| Crystal | Space group | System | Theory | Remark | Result | observed |
|---|---|---|---|---|---|---|
| GaInSSe | - | isolated sheet, -0.5% biaxial strain in its plane | PBE0@PBE | doubtful | conduction band minimum below the vacuum level 3.6 eV | - |
| MnCrP2 | P-3m1 | - | PET-OMat-S (machine-learned potential) | - | elastic constant C44 196.0 GPa; ν_VRH 0.263; v_L (polycrystal) 6.907 km/s; speed of sound (shear waves, polycrystal) 3.920 km/s; Debye temperature from elastic constants 559.8 K | - |
| rutile VO2 | P42/mnm, tetragonal | - | PBEsol | doubtful | atomic volume 10 Å^3/atom | volume 9.77 Å³/atom (diffraction) |
| Cd2SSe | P-4m2, tetragonal | -3% biaxial strain in the (001) plane | vdW-DF-cx | - | atomic volume 27 Å^3/atom | - |
| WMoAl10 intermetallic | P312, trigonal | -2% biaxial strain in the (0001) plane | PBE | - | theoretical energy gap 0.0 eV | - |
| CdSnCu2O4 (cadmium tin copper oxide) | C2, monoclinic | - | r2SCAN+D3(BJ) | doubtful: it includes the strain energy of another functional's geometry | E_form -0.9 eV/atom | - |
| β-tridymite SiO2 | P63/mmc, hexagonal | - | rigid-ion Morse (force field) | - | atomic volume 17 Å^3/atom | volume 15.23 Å³/atom (diffraction) |
| InAuSb2 | P-4m2 | on the lattice of InGaSb2 | PET-MAD-S 1.6 (machine-learned potential) | - | elastic constant C44 7.10 GPa; ν_VRH 0.470; v_L (polycrystal) 2.739 km/s; speed of sound (shear waves, polycrystal) 0.653 km/s; Debye temperature from elastic constants 69.99 K | - |
| Sn2Si3CGe4 | R3m | - | PET-OMAD-S (machine-learned potential) | - | Voigt–Reuss–Hill shear modulus 18.83 GPa; E_Hill 51.85 GPa; elastic constant C11 96.03 GPa; elastic constant C12 55.15 GPa; elastic constant C13 46.76 GPa; elastic constant C33 151.8 GPa | - |
| HfZr2O6 | C2 | -1% uniaxial strain along [001] | PBE | - | atomic volume 25 Å^3/atom | - |
| B2 AlRu | Pm-3m, cubic | - | PBEsol | - | elastic constant C44 136.5 GPa; ν_VRH 0.279; v_L (polycrystal) 6.797 km/s; speed of sound (shear waves, polycrystal) 3.766 km/s; Debye temperature from elastic constants 528.0 K | Poisson's ratio 0.28 (polycrystal, experimental column of Table 8) |
| Fe3CoNi2 intermetallic | C2/m, monoclinic | +1% uniaxial strain along [001] | PBEsol | - | magnetization M 1.8 Bohr magnetons per atom | - |